First-principles data

monoclinic Ag₅CuSn₂ in No. 6, +1% biaxial strain in the (001) plane
functional: PBE
volume: 18.7 Å³ per atom

monoclinic Li₂O₁₃V₆ in No. 12
functional: PBE+U
lattice constant a: 12.12 Å
lattice constant b: 3.706 Å
lattice constant c: 11.15 Å
β of the conventional cell: 101.1 °
expt.: a = 11.857, b = 3.66, c = 10.909 Å (single crystal, 293 K, single-crystal X-ray diffraction, on the paper's own axes)

half-Heusler CdLiP
functional: PBE
hole mass (harmonic mean over directions): 0.167 m_e

tetragonal Cu₂NiZn in No. 123, +3% uniaxial strain along [001]
functional: PET-OMAD-S (machine-learned potential)
volume: 11.5 Å³ per atom
expt.: unstrained Cu2NiZn (P4/mmm): volume 12.01 Å³/atom (diffraction)

tetragonal Al₂IrTa in No. 119, +1.2% uniaxial strain along [110]
functional: revTPSS
remark: doubtful: it includes the strain energy of another functional's geometry
energy relative to the unstrained cell: 1.727 meV/atom

orthorhombic calcium selenate in No. 63
functional: r2SCAN
volume: 13.9 Å³ per atom

orthorhombic GeSc₂Te₄ in No. 66
functional: PET-OMat-S (machine-learned potential)
shear modulus (Hill average): 27.18 GPa
Young's modulus (Hill average): 68.14 GPa
highest zone-centre vibration of the computed cell: 242.3 cm⁻¹
energy relative to the I-4m2 order: 7.360 meV/atom

2H-lead iodide in No. 164, -1.5% biaxial strain in the (0001) plane
functional: rev-vdW-DF2
remark: without LO-TO splitting
highest zone-center phonon frequency: 114 cm⁻¹
expt.: PbI2 (P-3m1): highest zone-centre phonon 93.97 cm⁻¹ (film, Raman spectroscopy)

orthorhombic HfO₆Sr₂Ti in No. 25, -1.5% biaxial strain in the (010) plane
functional: PET-OMat-S (machine-learned potential)
volume: 13.1 Å³ per atom

orthorhombic AgSTeY in No. 25, +1% biaxial strain in the (001) plane
functional: PBE0@PBE
calculated smallest direct gap: 2.072 eV

trigonal Ge₃SiSn₂ in No. 156, +2% biaxial strain in the (0001) plane, other dimensions held
functional: PBEsol
density of states within about 0.2 eV of the Fermi level: 0.064 states/eV per atom
energy relative to the unstrained cell: 8.710 meV/atom
mean in-plane stress, positive in tension: 2.682 GPa

orthorhombic GeO₄Si in No. 65, -1.5% uniaxial strain along [001]
functional: rigid-ion Morse (force field)
volume: 8.8 Å³ per atom

MgCd3Zn3Se7 in R3m
functional: LDA
formation energy: -0.63 eV per atom

half-Heusler AuScSn in No. 216
functional: rev-vdW-DF2
volume: 22.9 Å³ per atom
expt.: volume 22.04 Å³/atom (diffraction)

trigonal GaN₃Sc₂ in No. 164, on the lattice of Sc2InN3
functional: SCAN
calculated smallest direct gap: 2.419 eV

ideal beta-cristobalite silica, +3.6% uniaxial strain along [001], other dimensions held
functional: r2SCAN
mean distance to the nearest neighbour: 1.622 Å
shortest distance from Si to its first shell of neighbours: 1.622 Å
longest distance from Si to its first shell of neighbours: 1.622 Å

NaTiSSe in Pmm2, +3% biaxial strain in the (001) plane
functional: LDA
volume: 25.3 Å³ per atom

hexagonal Li₈NiSb₃ in No. 193
functional: PBE
volume: 17.5 Å³ per atom

Bi₂GeSTe₃, atomically thin sheet, +1.5% uniaxial strain in its plane, at right angles to a shortest lattice vector
functional: PBE
remark: doubtful
ionization potential: 5.26 eV

orthorhombic GeNi₄Si in No. 26, -2.4% biaxial strain in the (100) plane, other dimensions held
functional: PBEsol
density of states within about 0.4 eV of the Fermi level: 0.417 states/eV per atom
energy relative to the unstrained cell: 18.85 meV/atom
mean in-plane stress, positive in tension: -12.12 GPa

BaCaO2 in R-3m
functional: PBEsol
density of states within about 0.2 eV of the Fermi level: 0.360 states/eV per atom
mean Fermi velocity: 1.736 10⁵ m/s

epsilon-Ag3Sn in Pmmn, +1.6% uniaxial strain along [001], other dimensions held
functional: r2SCAN+rVV10
density of states within about 0.2 eV of the Fermi level: 0.290 states/eV per atom

hexagonal AlGaO₆Y₂ in No. 187
functional: PBEsol
hole mass (harmonic mean over directions): 1.150 m_e
shear modulus (Hill average): 79.96 GPa
Young's modulus (Hill average): 208.8 GPa
elastic constant C11: 257.3 GPa
elastic constant C12: 122.3 GPa

monoclinic Ge₂O₈SiSn in No. 12, +0.5% uniaxial strain along [001]
functional: MACE-MPA-0 (machine-learned potential)
energy relative to the unstrained cell: 0.159 meV/atom
uniaxial stress, positive in tension: 1.032 GPa

tetragonal Cd₃SSe₂ in No. 119
functional: Stillinger-Weber (force field)
elastic constant C44: 38.97 GPa
Poisson's ratio (Hill average): 0.246
longitudinal speed of sound in a polycrystal: 4.313 km/s
transverse speed of sound in a polycrystal: 2.504 km/s
elastic Debye temperature: 276.7 K

tetragonal CdMg₆Sn in No. 123
functional: SevenNet-0 (machine-learned potential)
shear modulus (Hill average): 6.79 GPa
Young's modulus (Hill average): 19.24 GPa
elastic constant C11: 52.48 GPa
elastic constant C12: 31.54 GPa
elastic constant C13: 32.32 GPa
elastic constant C33: 53.04 GPa

trigonal Al₅GaN₆ in No. 157, +2% biaxial strain in the (11-20) plane
functional: SevenNet-l3i5 (machine-learned potential)
volume: 11.1 Å³ per atom

gallium telluride, atomically thin sheet, +3% uniaxial strain in its plane, at right angles to a shortest lattice vector, other dimensions held
functional: PBE+D3(BJ)
electron affinity: 3.92 eV

rhombohedral STeW in No. 160, +1% biaxial strain in the (0001) plane
functional: GW (G0W0 from PBE)
calculated band gap: 0.75 eV

tetragonal calcium tungstate
functional: r2SCAN
calculated smallest direct gap: 4.603 eV

rhombohedral CdO₆Si₂Zn in No. 146
functional: RPBE+D3
volume: 10.4 Å³ per atom

α-Cl₂Hg₃S₂, at 2 GPa
functional: r2SCAN
lowest optical phonon at the zone centre (negative if imaginary): 30.31 cm⁻¹